{"compound": "Cs1 H2 O4 P1", "space_group": "P21/m", "system": "substitutional Si on the P site (Si(P)), 1-in-4 replacement", "method": "PBE+D3", "computed widest gap near the Fermi level [eV]": 5.071, "computed gap between filled and empty levels [eV]": 0.000}
{"compound": "MgZn3O4", "space_group": "P3m1", "system": "F substituting for O (site 2 of 4), 1 in 16", "method": "DFT-PBE", "computed widest gap near the Fermi level [eV]": 1.097, "computed gap between filled and empty levels [eV]": 0.000, "expt.": "Mg0.25Zn0.75O (alloy, wurtzite, P63mc): band gap = 3.8 eV (film, 300 K, optical absorption)"}